Simulation summary

| Compound | Space group | Functional | Result | lab value |
|---|---|---|---|---|
| Pd2Cm2O7 | No. 227 | DFT-HSE06 | computed minimum direct energy gap 1.57 eV | - |
| Bi5Nb3O15 | No. 30 | r2SCAN+rVV10 | E_form -2.13 eV/atom | - |
| Li2CrVO4 | No. 10 | r2SCAN+U | mean Li Bader volume 2.9 Å3; mean Cr Bader volume 7.5 Å3; mean V Bader volume 7.6 Å3; mean O Bader volume 12.4 Å3 | - |
| C16H11FeNO5S2 | No. 2 | r2SCAN+rVV10 | E_form -0.20 eV/atom | - |
| Hg3GeS2F6 | P-3m1 | r2SCAN+rVV10 | E_form -1.68 eV/atom | - |
| Sr3Ni2In3 | No. 63 | DFT-r2SCAN | mean Sr Bader volume 21.7 Å3; mean Ni Bader volume 23.7 Å3; mean In Bader volume 34.4 Å3 | - |
| Ca3BiP | No. 11 | r2SCAN+rVV10 | effective electron mass at 9° to the c direction 0.18 m0; electron effective mass at 9° from the normal to the bc plane 0.26 m0; me*[010] 0.27 m0 | - |
| Ca6PtAg | Amm2 | DFT-r2SCAN | reflectance at 450 nm 57 %; reflectance at 550 nm 69 %; reflectance at 633 nm 72 %; reflectance at 650 nm 72 % | - |
| LaAg2Al2 | P4/nmm | DFT-r2SCAN | ωp 4.71 eV; Fermi velocity vF (rms) 5.56 ×10⁵ m/s; product of resistivity and mean free path 13.3 ×10⁻¹⁶ Ω m²; ωp,min 3.88 eV; maximum Drude plasma frequency 5.07 eV; resistivity–mean free path product along the best axis 11.5 ×10⁻¹⁶ Ω m² | - |
| RhPt2B | Pmmn | DFT-r2SCAN | ωp 5.07 eV; Fermi velocity vF (rms) 4.62 ×10⁵ m/s; product of resistivity and mean free path 9.67 ×10⁻¹⁶ Ω m²; ωp,min 3.84 eV; maximum Drude plasma frequency 6.72 eV; resistivity–mean free path product along the best axis 5.55 ×10⁻¹⁶ Ω m² | - |
| H2S | No. 57 | r2SCAN+rVV10 shifted to the HSE06 gap | RI at 589 nm (along a) 1.76; refractive index along the b axis at 589 nm 1.81; nc(589 nm) 1.80 | H2S (Pbcm): refractive index 1.633 (film, at 670 nm, 80 K, two-angle laser interferometry) |
| CaYZnAl | No. 99 | DFT-r2SCAN | saturation magnetisation μ_0M_s 0.015 T; Fermi-level spin polarization -3 % | - |
| NbInSb | No. 70 | DFT-r2SCAN | g(EF) 0.48 per eV per atom | - |
| LaAtCl2 | No. 11 | r2SCAN + SOC | valence-band spin splitting Δv 0.00 meV; valence-band spin-splitting coefficient α 0.00 eV Å; spin splitting of the conduction band 0.00 meV; conduction-band spin-splitting coefficient α 0.00 eV Å | - |
| Y2(CO3)3 | I213 | DFT-r2SCAN | me* 5.60 m0 | - |
| GdIrCl6 | No. 5 | r2SCAN+rVV10 | E_form -1.67 eV/atom | - |
| Tl3Pa2PuTe6 | C2/m | r2SCAN+rVV10 | shortest Pa–Te bond length 3.11 Å; shortest Pu–Te bond length 3.16 Å; shortest Tl–Te bond length 3.40 Å | - |
| CaLa2Zn2 | Cmcm | DFT-r2SCAN | shortest La–Zn bond length 3.16 Å; shortest Ca–Zn bond length 3.19 Å | - |
| HfPt5As | No. 123 | DFT-r2SCAN | rigidity modulus 54.5 GPa; elastic modulus (E) 150 GPa; Poisson's ratio (μ) 0.38; D_calc 17.6 g/cm3; modulus of hydrostatic compression 205 GPa; universal anisotropy factor AU 0.50 | - |
| Y5Te5Se2 | No. 12 | r2SCAN+rVV10 | E_form -1.80 eV/atom | - |
| La2Pt4CuAl3 | P-4m2 | DFT-r2SCAN | ωp 4.09 eV; Fermi velocity vF (rms) 4.37 ×10⁵ m/s; product of resistivity and mean free path 13.7 ×10⁻¹⁶ Ω m²; ωp,min 2.60 eV; maximum Drude plasma frequency 4.66 eV; resistivity–mean free path product along the best axis 10.5 ×10⁻¹⁶ Ω m² | - |
| V2Ni3Ga | No. 65 | DFT-r2SCAN | T_Curie 377 K; mean-field estimate of the ordering temperature 474 K; paramagnetic Curie temperature θp 474 K; magnon bandwidth 241 meV | - |
| MgInAl | No. 12 | DFT-r2SCAN | mean Mg Bader volume 7.4 Å3; mean In Bader volume 31.1 Å3; mean Al Bader volume 25.3 Å3 | - |
| RbPu2Cl7 | No. 65 | DFT-HSE06 | computed energy band gap 3.44 eV | - |